First-principles data

Q: What does Hartree-Fock give for Br replacing S (BrS) (site 4 of 4) in ZrSn₃S₈ (space group P3̄m1) (1-in-24 replacement) (remark: doubtful)?
A: The total spin moment per cell is 0.500 μB and the maximum site-projected spin moment is 0.076 μB.

Q: What does vdW-DF2 give for K replacing Ca (KCa) in titanite-type CaGe₂O₅ (space group C2/c) (1-in-4 replacement)?
A: The total spin moment per cell is 1 μB and the maximum site-projected spin moment is 0.565 μB.

Task: estimate the PET-OMAD-S+D3(BJ) (machine-learned potential) result for CsPbAs (space group R3m) (remark: without LO-TO splitting).
Answer: ω_max(Γ) 180 cm⁻¹

Q: What does r2SCAN give for the (10-10) surface of Pb2SnS2Te (space group P-3m1) (11.1 Å film) (remark: doubtful: the cell's symmetry or starting geometry may have kept it from a lower structure)?
A: The specific surface energy is 0.26 J m-2.

Q: What does r2SCAN give for a slab model of the (101̄0) surface of WCr₂ (approximately 8 Å thick)?
A: The electronic DOS in a window of about ±0.2 eV centered on the Fermi energy is 1.019 states/eV per atom.

Q: What does r2SCAN give for Sr₂Cu₂OSeF₂ (space group P4mm) (remark: doubtful)?
A: The directionally averaged hole effective mass (harmonic mean) is 1.099 m_0.

Task: estimate the MS-PBEl result for the Hf₃C₂ (112̄0) surface (space group R3̄m) (9.8-Å-thick slab).
Answer: electronic DOS in a window of about ±0.2 eV centered on the Fermi energy 0.624 states/eV per atom

Q: What does PBEsol give for a neutral Cu-on-Al antisite in BaCu2Al3 (space group P6/mmm) (36-atom cell)?
A: The electronic DOS in a window of about ±0.4 eV centered on the Fermi energy is 0.412 states/eV per atom.

Q: What does rev-vdW-DF2 give for BiSbSSeTe (space group Pm)?
A: The E_f is -0.31 eV per atom.

Task: estimate the TM result for ordered Ba₀.₅Sr₀.₅PtGa (space group P3̄m1).
Answer: electronic DOS in a window of about ±0.2 eV centered on the Fermi energy 0.586 states/eV per atom

Task: estimate the r2SCAN result for Ta₄BP (space group I422).
Answer: electronic DOS in a window of about ±0.4 eV centered on the Fermi energy 0.438 states/eV per atom and mixing energy relative to Ta₂B and Ta₂P in the I4/mcm structure -25.95 meV atom⁻¹

Task: estimate the optB86b-vdW result for a neutral H vacancy (site 1 of 4) in Cs2NH5 (space group Cm) (32-atom cell).
Answer: computed width of the largest electronic gap close to EF 2.013 eV and computed energy of the lowest unoccupied state relative to the highest occupied state 0.597 eV

Task: estimate the HSE06 result for As replacing Se (AsSe) in zinc gallium selenide (ZnGa₂Se₄) (space group P4̄2m) (1-in-16 replacement).
Answer: computed width of the largest electronic gap close to EF 1.310 eV, computed energy of the lowest unoccupied state relative to the highest occupied state 1.310 eV, total spin moment per cell 1 μB and maximum site-projected spin moment 0.424 μB
In experiments on undoped ZnGa2Se4 (defective stannite, I-42m), the band gap is 2.32 eV (single crystal, 298 K, optical absorption).

Task: estimate the LDA result for MgZrIrIn (space group F4̄3m).
Answer: directionally averaged hole effective mass (harmonic mean) 0.565 m_0

Task: estimate the PBEsol result for a neutral vacant C site (Va_C) (site 4 of 4) in Ti₅V₃C₄ (space group Cm) (36-atom simulation cell, with respect to the elemental phases).
Answer: E_form 2.62 eV

Task: estimate the TASK result for Nb replacing Si (NbSi) (site 2 of 4) in silica (SiO₂) (space group P1) (with 25% niobium).
Answer: total spin moment per cell 1 μB

Q: What does BLYP give for the La₄Cu₂O (100) surface (space group I4/mmm) (4.9-Å-thick slab)?
A: The electronic DOS in a window of about ±0.2 eV centered on the Fermi energy is 1.230 states/eV per atom.

Q: What does HSE06 give for MgBeSn₂P₄ (space group I4̄)?
A: The volume per atom is 22.1 Å^3/atom.

Q: What does TM give for the ordered Rb₂Se₀.₅Te₀.₅ (112̄0) surface (space group R3̄m) (11.6-Å-thick slab)?
A: The valence band maximum below the vacuum level is 3.44 eV.

Q: What does HSE12 give for the Hf₂FeCu (110) surface (space group P4/mmm) (8.8-Å-thick slab)?
A: The computed band-gap energy is 0.00 eV.

Q: What does MS1 give for Sc₂AsS (space group R3̄m)?
A: The computed band-gap energy is 0.00 eV.

Q: What does LDA give for the Ti₄Co (100) surface (space group I4/m) (14.0-Å-thick slab)?
A: The electronic DOS in a window of about ±0.2 eV centered on the Fermi energy is 1.353 states/eV per atom.

Q: What does vdW-DF give for InSnCrF₆ (space group P3)?
A: The CBM effective mass is 1.54 m_0.

Task: estimate the LDA result for a two-dimensional structure of BiSbSe₃ (space group Pmn2₁) (3-layer slab).
Answer: computed band-gap energy 0.70 eV

Task: estimate the HSE06 result for PuTe2 (space group P4/nmm).
Answer: electronic DOS in a window of about ±0.2 eV centered on the Fermi energy 0.213 states/eV per atom, DOS spin polarization near EF 38.47 % and maximum site-projected spin moment 4.916 μB

Q: What does r2SCAN give for Ba replacing La (BaLa) in infinite-layer LaNiO₂ (1-in-8 replacement) (remark: doubtful: it includes the strain energy of another functional's geometry)?
A: The ΔE_sub is 1.21 eV.

Q: What does r2SCAN+rVV10 give for Hg replacing Al (HgAl) in Ni₅Al (space group P6̄2m) (1-in-6 replacement)?
A: The electronic DOS in a window of about ±0.4 eV centered on the Fermi energy is 1.064 states/eV per atom, the DOS spin polarization near EF is -58.96 %, the total spin moment per cell is 14.22 μB and the maximum site-projected spin moment is 0.598 μB.

Task: estimate the PBEsol result for a neutral Y-on-In antisite (site 1 of 2) in KYIn2I6 (space group R3) (30-atom cell, from the pure elements).
Answer: E_form -0.17 eV

Q: What does LDA give for Si substituting for Sb in Al4Sb3P (space group P-43m) (16.7% Si)?
A: The computed width of the largest electronic gap close to EF is 0.592 eV and the computed energy of the lowest unoccupied state relative to the highest occupied state is 0.000 eV.

Q: What does PBEsol+DMFT give for ZrNbTa₂Ge₂ (space group P4mm)?
A: The largest long-lived d-shell local moment in the paramagnetic state is 0.103 μB, the maximum short-time (τ = 0) d-shell moment is 1.736 μB and the quasiparticle mass enhancement 1/Z is 1.045.

Q: What does HSE06 give for the TiTaMo₄ (100) surface (space group Cmmm) (8.9-Å-thick slab)?
A: The vacuum work function is 4.56 eV.

Q: What does TM give for the V₃Cr (010) surface (space group Immm) (4.1-Å-thick slab)?
A: The vacuum work function is 4.76 eV.